Calculated properties

Task: estimate the r²SCAN result for monoclinic Zn$_{2}$PdNb (space group C2/m).
Answer: cell volume per atom 15.0 Å³ per atom

Q: What does r²SCAN give for orthorhombic SnMg$_{2}$Ba (space group Cmcm)?
A: The cell volume per atom is 32.4 Å³ per atom.

Q: What does HSE give for monoclinic MoIn$_{2}$O$_{5}$ (space group P2$_{1}$/c)?
A: The calculated minimum direct band gap is 0.97 eV and the density is 7.08 g cm⁻³.

Task: estimate the r²SCAN result for MnCo3Ni4Si4 (space group P63/mmc).
Answer: spin-spiral energy gain over the lowest collinear state 0.0 meV per magnetic atom, twist rate of the spin spiral 0 ° per nm and spin-spiral turn angle between the closest neighbors that turn, measured from collinear alignment 0.00 degrees

Q: What does r2SCAN+rVV10 give for PtO(SeO4) (space group C2/c)?
A: The calculated band gap E$_{g}$ is 0.99 eV.

Q: What does r²SCAN give for hexagonal Sc$_{5}$Fe$_{3}$O$_{12}$ (space group P-6m2)?
A: The cell volume per atom is 11.5 Å³ per atom.

Task: estimate the r²SCAN result for monoclinic Mg$_{3}$Y$_{2}$C$_{3}$ (space group P2$_{1}$/m) (spin polarisation off).
Answer: density 3.26 g cm⁻³, cohesive energy E$_{c}$ 4.70 eV atom⁻¹ and total density of states (TDOS) at E$_{F}$ 0.273 per eV per atom

Q: What does r2SCAN+U give for Y2NiF8 (space group C2/m)?
A: The modulus of elasticity in shear is 41 GPa and the Young's modulus is 107 GPa.

Q: What does r2SCAN+U give for monoclinic VCr$_{2}$Ga$_{2}$O$_{8}$ (space group C2/m)?
A: The net magnetization is 0.00 μB/atom.

Task: estimate the rev-vdW-DF2 result for NO2 (space group P21).
Answer: density 1.96 g cm⁻³
As measured, NO2 (solid, Im-3) has a density of 1.979 g/cm³ (78 K).

Q: What does r2SCAN+rVV10 give for monoclinic Nb$_{2}$SeO$_{6}$ (space group C2) (spin polarisation off)?
A: The calculated minimum direct band gap is 1.37 eV.

Q: What does r2SCAN+U give for orthorhombic NiCu$_{2}$O$_{3}$ (space group Pmmn)?
A: The energy lowering from the trial's own spin structure to the most stable one found, whether collinear or non-collinear is 0.0 meV per magnetic atom, the noncollinear stabilization energy with the crystal structure held fixed is 0.0 meV per magnetic atom, the energy gain of noncollinear order over the lowest collinear state is 0.0 meV per magnetic atom, the energy lowering from the most stable planar or collinear to a non-coplanar spin structure is 0.0 meV per magnetic atom, the E$_{FM}$ − E$_{min}$ (minimum over collinear and non-collinear orders) is 81 meV per magnetic atom and the magnetization allowing for noncollinear spins is 0.00 T.

Q: What does r²SCAN give for monoclinic MgSr$_{2}$GeP$_{3}$ (space group P2$_{1}$/c) (spin polarisation off)?
A: The density is 3.51 g cm⁻³ and the cohesive energy E$_{c}$ is 3.77 eV atom⁻¹.

Task: estimate the PET-MAD, harmonic, on a structure that the potential relaxed and DFT didn't result for monoclinic IrLi$_{2}$TeSe$_{5}$ (space group P2$_{1}$/c).
Answer: lowest Γ-point optical phonon frequency from a machine-learned potential (negative if imaginary) 35 1/cm, ML-potential frequency of the top Gamma-point phonon excluding the LO shift 380 1/cm, phonon ω$_{min}$ over cell-doubling q (ML potential, < 0 if imaginary) 22 1/cm, largest imaginary phonon frequency from a machine-learning potential (given as negative, 0 if none) 0 1/cm, maximum phonon frequency (machine-learning potential) 380 1/cm and average phonon frequency from a machine-learning interatomic potential 162 1/cm

Task: estimate the r2SCAN+rVV10 result for rhombohedral NiFe$_{3}$Ce$_{2}$ (space group R-3m).
Answer: net magnetization 0.00 μB/atom

Task: estimate the r2SCAN+rVV10 result for tetragonal Au$_{2}$MoO$_{6}$C (space group I-42m).
Answer: cell volume per atom 16.2 Å³ per atom

Task: estimate the r²SCAN result for the (10-11) surface of HfNbMn3Ga (space group P63mc).
Answer: E$_{surf}$ 2.26 J/m2

Q: What does r²SCAN give for tetragonal Co$_{4}$VH$_{5}$ (space group I4/m)?
A: The incompressibility is 201 GPa.

Task: estimate the G0W0 with the Wannier-Mott model (from r2SCAN) result for monoclinic Zr$_{2}$InCd$_{2}$Na$_{5}$O$_{10}$ (space group C2).
Answer: lowest direct exciton energy (G0W0+BSE) 4.24 eV

Q: What does r2SCAN+rVV10 give for rhombohedral vanadium monoselenide (VSe) (space group R-3m)?
A: The cell volume per atom is 18.4 Å³ per atom.
In the lab, VSe (P63/mmc) shows a volume of 16.59 Å³/atom (diffraction).

Q: What does r2SCAN+U+rVV10 give for 2H-CuInO2 (space group P63/mmc)?
A: The cell volume per atom is 13.6 Å³ per atom.
In experiments on CuInO2 (R-3m), the volume is 13.60 Å³/atom (diffraction).

Task: estimate the r2SCAN+U result for monoclinic W$_{6}$Co$_{7}$NiTl$_{3}$Na$_{9}$O$_{32}$ (space group Cm).
Answer: calculated band gap E$_{g}$ 1.32 eV

Task: estimate the r2SCAN+U+rVV10 result for tetragonal MoVCuI$_{6}$ (space group P4$_{2}$/m).
Answer: density 5.18 g cm⁻³

Task: estimate the r2SCAN+rVV10 result for monoclinic RuGa$_{2}$OS$_{2}$ (space group P2$_{1}$/c).
Answer: net magnetization 0.00 μB/atom